ThRu2Pb2 (I4/mmm, no. 139) by PBEsol (remark: without LO-TO splitting) → highest optical phonon frequency at Γ 230 cm⁻¹
V3Fe3Co2 (P-4m2, no. 115) by PET-OMat-S (machine-learned potential) (remark: without LO-TO splitting) → highest optical phonon frequency at Γ 291 cm⁻¹
TaSe2, freestanding sheet by PET-OMat-S (machine-learned potential) (remark: without LO-TO splitting) → highest optical phonon frequency at Γ 249 cm⁻¹
w-BN (P63mc), +1.5% biaxial strain in the (0001) plane by PBEsol (remark: without LO-TO splitting) → highest optical phonon frequency at Γ 1100 cm⁻¹ [experimental value: unstrained BN (hexagonal, AA' stacking, P63/mmc): highest zone-centre phonon 1366 cm⁻¹ (Raman spectroscopy)]
TiCu (P63/mmc) by SevenNet-l3i5 (machine-learned potential) (remark: without LO-TO splitting) → highest optical phonon frequency at Γ 172 cm⁻¹
In3AlP4 (R3m) by PBEsol (remark: without LO-TO splitting) → highest optical phonon frequency at Γ 429 cm⁻¹
AcN (P6_3mc, no. 186), ε_biax = +1.5% in the (0001) plane, all other strains zero by PET-OMat-S (machine-learned potential) (remark: without LO-TO splitting) → highest optical phonon frequency at Γ 385 cm⁻¹
BiSbSe2Te, freestanding sheet, isotropic in-plane strain of +2% by PBE (remark: without LO-TO splitting) → highest optical phonon frequency at Γ 170 cm⁻¹